Computed values

[optB88-vdW+U] ordered Mg0.2Zn0.8S0.6Se0.4 in R3m, +3.6% uniaxial strain along [1-100]: volume per atom = 22 Å³/atom
[DFT-PBEsol] Pd2HfMg in Fm-3m: volume per atom = 17 Å³/atom
[Stillinger-Weber (force field)] ordered Cd0.25Zn0.75Te in P-4m2: volume per atom = 30 Å³/atom
[r²SCAN+D3(BJ)] Ac2SeSBr2 in P-4m2: volume per atom = 32 Å³/atom
[DFT-PBEsol] chalcostibite CuSbS2 in Pnma, +3% uniaxial strain along [100]: volume per atom = 20 Å³/atom [measured: unstrained CuSbS2 (Pnma): volume = 20.70 Å³/atom (diffraction)]
[DFT-HSE06] Cu5Rh in P4/mmm: volume per atom = 12 Å³/atom
[vdW-DF2] PdHfSrAs2 in I-4m2: volume per atom = 25 Å³/atom
[MS2] Re3Ir in Pm-3m: volume per atom = 14 Å³/atom
[DFT-HSE06] ZnInGa in P4/nmm: volume per atom = 20 Å³/atom
[DFT-HSE06] Pt5Pd3B4 in Cm: volume per atom = 13 Å³/atom
[HSE12] IrSiGe in Pmn21: volume per atom = 16 Å³/atom
[DFT (LDA)] TlLiNa2I4 in Cmmm: volume per atom = 31 Å³/atom
[r²SCAN+rVV10] 1T-TaSe2 in P-3m1, +1.6% uniaxial strain along [11-20]: volume per atom = 22 Å³/atom [measured: unstrained TaSe2 (P63/mmc): volume = 21.58 Å³/atom (diffraction)]
[DFT-HSE06] Al3PAs2 in I-4m2, +1.6% biaxial strain in the (110) plane: volume per atom = 22 Å³/atom
[DFT-r2SCAN] ordered Mg0.5Cd0.5Te0.5S0.5 in Pm: volume per atom = 29 Å³/atom
[MS1] monoclinic CaGe2O5: volume per atom = 12 Å³/atom [measured: CaGe2O5 (P1): volume = 11.28 Å³/atom (diffraction)]